- KF (potassium fluoride) (space group #225), under 5 GPa pressure: DFT-PBEsol atomic volume 16.7 A^3/atom [measured: KF (Fm-3m) at ambient pressure: volume = 19.11 Å³/atom (diffraction)]
- Li3SbNi2O6 (space group C2/c), -0.75% biaxial strain in the (100) plane: DFT-PBE lattice parameter along the a axis 10.02 Å, b-axis length 9.011 Å, c 5.224 Å, mass density 5.051 g/cm³, average distance from each atom to its closest neighbor 2.003 Å, shortest Li–neighbor distance in the first coordination shell 1.978 Å
- MgS (magnesium sulfide) (space group #186): r2SCAN+D3(BJ) atomic volume 22.3 A^3/atom [measured: MgS (Fm-3m): volume = 17.61 Å³/atom (diffraction)]
- pyrophanite (manganese titanate) (space group #148), -1.5% biaxial strain parallel to (0001): PET-OMat-S (machine-learned potential) atomic volume 11.1 A^3/atom [measured: unstrained MnTiO3 (R-3): volume = 10.89 Å³/atom (diffraction)]
- CdPtInPb (space group #216): PET-OMat-S (machine-learned potential) atomic volume 22.8 A^3/atom
- Zr6BSnSi (space group P-62c): WC calculated band gap 0.00 eV
- h-tungsten trioxide (space group #191): WC atomic volume 15.1 A^3/atom [measured: volume = 14.99 Å³/atom (diffraction)]
- L10 FeNi (space group P4/mmm), +2% biaxial strain in the (001) plane: EAM (force field) strain-induced change in total energy 3.485 meV atom⁻¹, average in-plane normal stress (+ tensile, − compressive) 2.430 GPa
- murdochite-type Ni6MnO8 (space group Fm-3m), -1.5% uniaxial strain along [110], other dimensions held: MACE-MPA-0 (machine-learned potential) (remark: not the ground state) strain-induced change in total energy 2.088 meV atom⁻¹, axial stress under uniaxial loading (tensile positive) -4.399 GPa
- TiCr3O6 (space group #146): DFT-PBE formation energy from the elements -2.19 eV per atom
- La2In (space group P63/mmc), +2% biaxial strain in the (0001) plane: DFT-r2SCAN ε⊥ (normal to the (0001) plane) -1.173 %
- BaSrZr2O6 (space group #123), +3% biaxial strain parallel to (001): DFT-r2SCAN average electron effective mass 0.54 m0
- Co2NiGe6 (space group #164): DFT (LDA) atomic volume 14.3 A^3/atom
- Ga3Al2N5 (space group #119), [001] axis strained uniaxially by +0.5%: DFT-PBE harmonic mean of the directional hole effective masses 0.502 m0, strain-induced change in total energy 0.136 meV atom⁻¹, axial stress under uniaxial loading (tensile positive) 0.834 GPa
- Ti3W3Ru7 (space group #160), -2.4% biaxial strain parallel to (0001): PET-OMat-S (machine-learned potential) atomic volume 14.9 A^3/atom
- GeBi2S2Te2, sheet: DFT (LDA) average distance from each atom to its closest neighbor 2.796 Å, z_max − z_min of the atomic positions 10.29 Å, lattice parameter along the a axis 4.069 Å, ⟨dNN⟩ (Bi site, 3-fold coordination) 2.726 Å
- FeBi2Se4, sheet, +6% biaxial strain in its plane: WC calculated band gap 0.00 eV
- ZrSSe, nanosheet: DFT-PBE average distance from each atom to its closest neighbor 2.634 Å, z_max − z_min of the atomic positions 3.256 Å, lattice parameter along the a axis 3.640 Å, ⟨dNN⟩ (Zr site, 6-fold coordination) 2.660 Å
- V3Fe2Cd6Al2 (space group #217): DFT-PBE largest atomic spin magnetic moment 2.340 μ_B
- Ca2SnGeF8 (space group #99): DFT (LDA) (remark: doubtful: it includes the strain energy of another functional's geometry) formation energy from the elements -3.30 eV per atom
- ZrWO5 (space group #107): LAK (remark: doubtful: it includes the strain energy of another functional's geometry) formation energy from the elements -2.81 eV per atom
- Sb2S2Te (space group #139), under 8 GPa pressure: DFT-PBE atomic volume 23.2 A^3/atom
- AsGaSe2Te (space group #160): DFT (LDA) (remark: doubtful: it includes the strain energy of another functional's geometry) formation energy from the elements -0.18 eV per atom
- PtCu2Al3 (space group #42): MACE-MPA-0 (machine-learned potential) formation energy from the elements -0.33 eV per atom